## titanium tin oxide (TiSn2O4) [No. 135]
r2SCAN+rVV10 results
formation energy: -2.3 eV/atom

## InMoO [P-3]
r2SCAN results
density: 7.20 g/cm³
energy above competing phases: 87 meV/atom
cohesive energy: 4.62 eV/atom
states at Fermi level: 0.22 per eV per atom

## FeGa [Pm-3m]
PBEsol results
density: 8.97 g/cm³
energy above competing phases: 78 meV/atom
states at Fermi level: 1.18 per eV per atom

## Th3SeS2 [I4/mmm]
r2SCAN results
shear modulus: 37 GPa
Young's modulus: 99 GPa

## Au3SeF [No. 194]
r2SCAN+rVV10 results
magnetic moment: 0.0 μB/atom

## cobalt gallium germanide (Co3GaGe2) [No. 191]
r2SCAN results
density: 7.90 g/cm³
energy above competing phases: 10 meV/atom
cohesive energy: 4.25 eV/atom
states at Fermi level: 0.34 per eV per atom

## PaN2 [Fm-3m]
r2SCAN results
formation energy: -1.4 eV/atom

## manganese titanium silicide (Mn2TiSi) [No. 123]
r2SCAN results
largest atomic moment: 2.14 μB
magnetisation: 0.73 T
size of the spin polarisation at Fermi level: 46 %

## yttrium molybdenum aluminum carbide (YMoAlC) [No. 38]
r2SCAN results
volume: 16 Å³/atom

## magnesium palladium tungsten oxide (MgPdW2O8) [No. 131]
evGW0 results
theoretical band gap: 5.2 eV

## KFeO2 [Pna21]
r2SCAN+U results
largest atomic moment: 3.68 μB
magnetisation: 0.00 T
lead of parallel spins over the best other order: -315 meV per magnetic atom
measured: KFeO2 (Pbca): ordered moment 3.91 μB (for Fe)

## pyrochlore cadmium osmate
HSE06 results
theoretical band gap: 1.6 eV
measured: band gap 0.08 eV (pyrochlore, resistivity)

## titanium tantalum carbide (Ti3TaC) [No. 12]
r2SCAN results
bulk modulus: 162 GPa

## niobium diarsenide (40-1) [No. 12]
r2SCAN results
work function: 5.0 eV

## magnesium iridium oxide (Mg3IrO6) [No. 146], (10-17) surface
r2SCAN results
remark: may be polar
surface energy: 1.3 J/m2

## intermetallic HfNb3Fe8 [No. 156]
r2SCAN results
theoretical band gap: 0.0 eV

## potassium cyanide [No. 76]
r2SCAN results
bulk modulus: 26 GPa
measured: KCN (NaCl type, Fm-3m): bulk modulus 14.3 GPa

## tungsten tetraboride [No. 71]
r2SCAN results
magnetic moment: 0.0 μB/atom

## Y2GaP3 [Imm2]
r2SCAN+rVV10 results
remark: the magnetic order is undecided
largest atomic moment: 0.34 μB
magnetisation: 0.01 T
size of the spin polarisation at Fermi level: 5 %

## intermetallic Mn2CuAl (111) [No. 225]
r2SCAN results
work function: 4.0 eV

## magnesium vanadium sulfide (Mg2V3S5) [No. 164]
r2SCAN results
volume: 17 Å³/atom

## Ag2TaSbO6 [No. 12]
r2SCAN+rVV10 results
theoretical least direct gap: 2.42 eV

## scandium palladium arsenide (ScPdAs) [No. 216], (100) surface
r2SCAN results
surface energy: 1.2 J/m2

## zirconium rhenium boride (ZrRe6B3) [No. 186]
r2SCAN results
density: 16.50 g/cm³
energy above competing phases: 123 meV/atom
cohesive energy: 7.14 eV/atom
states at Fermi level: 0.47 per eV per atom